trigonal Mo$_{2}$WN$_{3}$ (P$\bar{3}$m1), +2% [0001] uniaxial strain by r2SCAN meta-GGA → average lateral strain -0.573 %
rhombohedral NiAuS$_{2}$ (R$\bar{3}$m) by PET-OMat-S (machine-learned potential) → G$_{VRH}$ 26.83 GPa, polycrystalline Young's modulus (Hill) 72.95 GPa, stiffness matrix element C11 100.8 GPa, stiffness matrix element C12 48.63 GPa, stiffness matrix element C13 70.55 GPa, stiffness matrix element C33 302.1 GPa
rock-salt CaTe (Fm-3m), +1% uniaxial strain along [001] by DFT (PBEsol) → strain energy 0.800 meV per atom, σ (uniaxial, tension positive) 0.847 GPa
TiSiC2 (P3m1), +2% biaxial strain in the (0001) plane, other dimensions held by r2SCAN meta-GGA → harmonic average of the effective mass of holes over crystal directions 0.646 mₑ, strain energy 11.92 meV per atom, mean in-plane normal stress in the tension-positive convention 8.540 GPa
tetragonal In$_{4}$NP$_{2}$Sb (P$\bar{4}$m2) by r2SCAN meta-GGA → heat of formation -0.11 eV/atom
SiGe3 (P-4m2), +3.6% biaxial strain in the (001) plane, other dimensions held by Tersoff (force field) (remark: without LO-TO splitting) → highest-frequency Γ mode without LO–TO splitting 402 cm⁻¹
hexagonal WC (P6$_{3}$mc), -1% (0001) biaxial strain by AM05 → density of states within about 0.2 eV of the Fermi energy 0.429 states/eV per atom
cubic Pd$_{2}$PtFe (Fm$\bar{3}$m), under 8 GPa by DFT (PBEsol) → density of states within about 0.2 eV of the Fermi energy 0.830 states/eV per atom, average Fermi velocity 3.037 10⁵ m/s, DOS spin polarization near E$_{F}$ -18.06 %, largest single-site spin moment (m$_{max}$) 3.159 Bohr magnetons
orthorhombic SnPb$_{4}$S$_{5}$ (Immm) by r2SCAN meta-GGA → longest Pb–X distance (X = first-shell neighbor) 3.006 Å
Ta2SiS2 (R-3m), -1.5% biaxial strain in the (0001) plane, other dimensions held by DFT (PBE) → density of states within about 0.2 eV of the Fermi energy 0.387 states/eV per atom
trigonal Sn$_{3}$S$_{5}$Se (P3m1) by PBE+D3(BJ) (remark: without LO-TO splitting) → highest-frequency Γ mode without LO–TO splitting 346 cm⁻¹
trigonal BaI$_{2}$ (P$\bar{3}$m1) by HSE06@PBE → calculated smallest direct gap 4.745 eV
monoclinic NbBi$_{2}$LiO$_{6}$ (Pm) by r²SCAN+rVV10 → calculated electronic band gap 2.77 eV
orthorhombic Cu$_{3}$Co$_{5}$ (Fmm2) by DFT-LDA (remark: doubtful: it includes the strain energy of another functional's geometry) → heat of formation 0.16 eV/atom
Si7Ge (P-43m), +2.4% biaxial strain in the (001) plane, other dimensions held by LDA+SOC → calculated electronic band gap 0.25 eV
NaScN2I2 (P4/mbm) by TPSS (remark: doubtful: it includes the strain energy of another functional's geometry) → heat of formation -0.83 eV/atom
tetragonal Na$_{4}$Cl$_{3}$Br (P4/mmm) by DFT (PBEsol) → density 2.680 g/cc, mean nearest-neighbour distance 3.027 Å, unit cell dimension a 3.507 Å, c-axis lattice parameter 14.02 Å, mean first-shell distance at the Na site 3.170 Å
orthorhombic ZrHfGe$_{2}$O$_{8}$ (Amm2) by r2SCAN meta-GGA → atomic volume 10.7 Å³ per atom
rhombohedral PbCdLa$_{3}$Ca$_{3}$ (R$\bar{3}$m) by DFT (PBE) → density of states within about 0.2 eV of the Fermi energy 1.133 states/eV per atom
trigonal NaPSeTe (P3m1), in the unit cell of NaAsSeTe by DFT (PBEsol) → mean nearest-neighbour distance 2.600 Å, ⟨d⟩ from the P site to its 4 NNs 2.625 Å
RhPt3O8 (P2/m) by r2SCAN meta-GGA (remark: doubtful) → density of states within about 0.4 eV of the Fermi energy 0.254 states/eV per atom, DOS spin polarization near E$_{F}$ -45.46 %
orthorhombic Pt$_{2}$PdMnO$_{6}$ (Cmmm) by PBE+U → largest single-site spin moment (m$_{max}$) 4.620 Bohr magnetons
PbF4 (I4/mmm), at 2 GPa by r²SCAN+D3(BJ) → unit cell dimension a 4.262 Å, c-axis lattice parameter 7.495 Å, density 6.907 g/cc, mean nearest-neighbour distance 2.040 Å [experiment: PbF4 (I4/mmm) at ambient pressure: a = 4.254 Å (powder, Guinier-de Wolff X-ray diffraction); PbF4 (tetragonal, I4/mmm) at ambient pressure: density 6.7 g/cm³ (298 K)]
Ga$_{2}$TeSe, nanosheet, +2% uniaxial strain along the shortest lattice vector by DFT (PBE) (remark: without LO-TO splitting) → highest-frequency Γ mode without LO–TO splitting 275 cm⁻¹
Hf3VO8 (Cmmm) by DFT (PBE) (remark: doubtful) → density of states within about 0.4 eV of the Fermi energy 0.204 states/eV per atom, DOS spin polarization near E$_{F}$ 99.70 %
rhombohedral C (R$\bar{3}$), under 2.5 GPa by DFT (PBE) → unit cell dimension a 6.344 Å, c-axis lattice parameter 3.864 Å, density 3.554 g/cc, mean nearest-neighbour distance 1.495 Å, ⟨d⟩ from the C site to its 4 NNs 1.585 Å [experiment: C (hexagonal diamond, P63/mmc) at ambient pressure: density 3.51 g/cm³ (theoretical density)]
rhombohedral Zr$_{5}$C$_{2}$N$_{3}$ (R$\bar{3}$m), biaxially strained by -2.25% in the (0001) plane, cell otherwise fixed by DFT (PBE) → density of states within about 0.2 eV of the Fermi energy 0.251 states/eV per atom, strain energy 24.63 meV per atom, mean in-plane normal stress in the tension-positive convention -14.40 GPa
Na4SiCS6 (C2) by PET-OMat-S+D3(BJ) (machine-learned potential) → frequency of the lowest Γ-point optical mode (negative values denote imaginary frequencies) -35.77 cm⁻¹
trigonal Zn$_{2}$SeTe (P3m1) by RPBE → atomic volume 27.6 Å³ per atom
orthorhombic B$_{4}$N$_{3}$As (Pmm2) by PBE+D3(BJ) → density 3.060 g/cc, mean nearest-neighbour distance 1.532 Å, unit cell dimension a 2.716 Å, length of lattice vector b 6.637 Å, c-axis lattice parameter 4.822 Å, ⟨d⟩ from the As site to its 3 NNs 1.771 Å
tetragonal Cr$_{2}$WTiC$_{2}$ (P4mm) by DFT (PBEsol) → density of states within about 0.2 eV of the Fermi energy 0.603 states/eV per atom
tetragonal PbBa$_{4}$O$_{5}$ (I4/mmm) by SCAN (remark: doubtful: it includes the strain energy of another functional's geometry) → heat of formation -2.42 eV/atom